Na7LiSe4 (sodium lithium selenide) in P-43m, No. 215
functional: PBE+D3
remark: doubtful: it includes the strain energy of another functional's geometry
ΔEf: -1.1 eV per atom

Sb4Se3Te3 in P2/m
functional: r²SCAN
remark: doubtful: it includes the strain energy of another functional's geometry
ΔEf: -0.2 eV per atom

Hg2 S1 Se1 in P6_3mc, No. 186
functional: GGA-PBE
ΔEf: -0.2 eV per atom

Sc2TaNbO8 (scandium tantalum niobium oxide) in C2, No. 5
functional: LAK
remark: doubtful: it includes the strain energy of another functional's geometry
ΔEf: -3.4 eV per atom

Ag12 Al1 Sb2 Si1 in Fmm2, No. 42
functional: GGA-PBE
ΔEf: 0.0 eV per atom

As1 O8 Sb1 Ta2 in Pnn2, No. 34
functional: GGA-PBE
ΔEf: -2.2 eV per atom

Nb1 S2 Se2 W1 in P-6m2, No. 187
functional: PBE+D3(BJ)
ΔEf: -0.9 eV per atom

Zr3TiSe8 (zirconium titanium selenide) in Pmm2, No. 25
functional: PET-OMat-S+D3(BJ) (machine-learned potential)
ΔEf: -1.1 eV per atom

Ni3In2Sb2 (nickel indium antimonide) in C2/m, No. 12
functional: r²SCAN
ΔEf: -0.2 eV per atom

Hf1 O4 Si1 in I4_1md, No. 109
functional: r²SCAN
ΔEf: -3.2 eV per atom
measured: Hf1 O4 Si1 (I41/amd): formation enthalpy = -3.542 eV/atom (powder, 298 K, drop solution calorimetry)

As1 Bi4 Br1 Se2 Te2 in Cm, No. 8
functional: PBE+D3(BJ)
ΔEf: -0.3 eV per atom

Ni2GaAs (nickel gallium arsenide) in Pmn2_1, No. 31
functional: PET-OMat-S (machine-learned potential)
ΔEf: -0.3 eV per atom

MoSi2C3 in Imm2
functional: PET-OMat-S (machine-learned potential)
ΔEf: 0.2 eV per atom

Nb4Zn3Al6Si3 (niobium zinc aluminum silicide) in Pmm2, No. 25
functional: GGA-PBEsol
ΔEf: -0.4 eV per atom

C1 Pb3 Se1 in P3m1, No. 156
functional: PET-MAD-S 1.6 (machine-learned potential)
remark: doubtful: it includes the strain energy of another functional's geometry
ΔEf: 0.4 eV per atom

CsRbAl2As2O7 in Imm2
functional: DFT-LDA
remark: doubtful: it includes the strain energy of another functional's geometry
ΔEf: -2.3 eV per atom

Mg2InGa3O8 (magnesium indium gallium oxide) in R-3m, No. 166
functional: GGA-PBEsol
remark: doubtful: it includes the strain energy of another functional's geometry
ΔEf: -2.2 eV per atom

HgZn2Te3 (mercury zinc telluride) in P3m1, No. 156
functional: GGA-PBEsol
ΔEf: -0.3 eV per atom

NbS2 (niobium sulfide) in P6_3/mmc, No. 194, 2D form, 1 monolayer
functional: PET-MAD-S 1.6 (machine-learned potential)
remark: doubtful: it includes the strain energy of another functional's geometry
ΔEf: -1.2 eV per atom

WSn2 in P6222
functional: GGA-PBE
remark: doubtful: it includes the strain energy of another functional's geometry
ΔEf: 0.5 eV per atom

NaAlGe in P4/nmm
functional: SCAN
remark: doubtful: it includes the strain energy of another functional's geometry
ΔEf: -0.2 eV per atom

F1 Nb1 Sb1 in R3m, No. 160
functional: GGA-PBE
remark: doubtful: it includes the strain energy of another functional's geometry
ΔEf: -1.0 eV per atom

Ge1 S8 Si1 Sn2 in C2, No. 5
functional: PET-OMat-S (machine-learned potential)
ΔEf: -0.4 eV per atom

hexagonal MoSi2
functional: GGA-PBEsol
ΔEf: -0.6 eV per atom
measured: MoSi2 (I4/mmm): formation enthalpy = -132 kJ/mol (298 K, Knudsen effusion)